- Si (silicon) (space group Pm-3m, No. 221): DFT (PBEsol) cell volume per atom 16.0 Å³ per atom; vs measured: Si (Fd-3m): volume = 20.02 Å³/atom (298 K, diffraction)
- Bi3SbSeTe5 (space group R3m, No. 160), +2% equibiaxial strain in (0001): r2SCAN+D3(BJ) cell volume per atom 33.8 Å³ per atom
- Sn8GePb7 (space group P-4), -1.6% biaxial strain in the (110) plane: PET-MAD-S 1.6 (machine-learned potential) cell volume per atom 36.6 Å³ per atom
- Ba3Sr2CaPd3Ag3 (space group C2, No. 5), -1% equibiaxial strain in (100): MACE-MPA-0 (machine-learned potential) cell volume per atom 31.0 Å³ per atom
- BaPt2Sb2 (space group I4/mmm, No. 139): DFT (PBEsol) cell volume per atom 24.6 Å³ per atom
- TiNiAl (space group P63/mmc, No. 194): r2SCAN meta-GGA cell volume per atom 13.7 Å³ per atom
- ordered Ge0.8Si0.2C (space group Cm, No. 8), +1% uniaxial strain parallel to [010]: DFT (PBEsol) cell volume per atom 11.7 Å³ per atom
- ScHfRuIn (space group P4mm, No. 99): BEEF-vdW cell volume per atom 19.7 Å³ per atom
- Cu3POSe3 (space group Cm, No. 8): r2SCAN meta-GGA cell volume per atom 18.9 Å³ per atom
- TiMoCo6 (space group P4/mmm, No. 123), P4/mmm-type order, 67% pairs of dissimilar atoms: DFT (PBEsol) cell volume per atom 11.0 Å³ per atom
- BaVMnP2 (space group C2, No. 5): DFT (PBEsol) cell volume per atom 18.5 Å³ per atom
- V3Cr3Ge2 (space group Pmm2, No. 25): MACE-MPA-0 (machine-learned potential) cell volume per atom 12.5 Å³ per atom
- ordered AlZrTe0.5Se0.5 (space group P4mm, No. 99), +2% equibiaxial strain in (110): DFT-LDA cell volume per atom 21.1 Å³ per atom
- ScZrP2 (space group Imma, No. 74): r2SCAN meta-GGA cell volume per atom 18.6 Å³ per atom
- Ba2CaMnO6 (space group Fm-3m, No. 225): r2SCAN meta-GGA cell volume per atom 14.0 Å³ per atom
- Ti3Cu4 (space group I4/mmm, No. 139): DFT (PBEsol) cell volume per atom 13.4 Å³ per atom; vs measured: volume = 13.86 Å³/atom (diffraction)